{"compound": "Hg5Sn2F12", "space_group": "P-1", "system": "start: r²SCAN", "method": "GW (G₀W₀@r²SCAN)", "calculated band gap [eV]": 3.52}
{"compound": "ZrTe2Br2", "space_group": "C2/m", "method": "HSE06", "calculated band gap [eV]": 0.73}
{"compound": "CsClF2", "space_group": "R-3m", "method": "DD-r²SCANH with spin-orbit coupling", "calculated band gap [eV]": 8.53}
{"compound": "PbHBr", "space_group": "P4/nmm", "method": "HSE06", "calculated band gap [eV]": 1.95}
{"compound": "marcasite-type osmium ditelluride", "method": "HSE06", "calculated band gap [eV]": 1.12}
{"compound": "Hf2SnH", "space_group": "I4/mcm", "method": "PBEsol", "calculated band gap [eV]": 0.00}
{"compound": "cadmium aluminum selenide", "space_group": "Fd-3m", "method": "HSE06", "calculated band gap [eV]": 2.42, "measured": "CdAl2Se4 (I-4): band gap 3.08 eV (13 K, optical energy gap)"}
{"compound": "Na4CaBi2", "space_group": "R-3m", "method": "HSE06", "calculated band gap [eV]": 0.40}
{"compound": "KNa2BN2", "space_group": "I4/mmm", "method": "DD-r²SCANH", "calculated band gap [eV]": 4.60}
{"compound": "magnesium aluminum oxide spinel", "method": "HSE06", "calculated band gap [eV]": 7.21}
{"compound": "RbCuO2", "space_group": "Cmcm", "system": "start: r²SCAN", "method": "GW (G₀W₀@r²SCAN)", "calculated band gap [eV]": 3.29}
{"compound": "TaNbO4Br2", "space_group": "Pm", "method": "HSE06+D3", "calculated band gap [eV]": 2.56}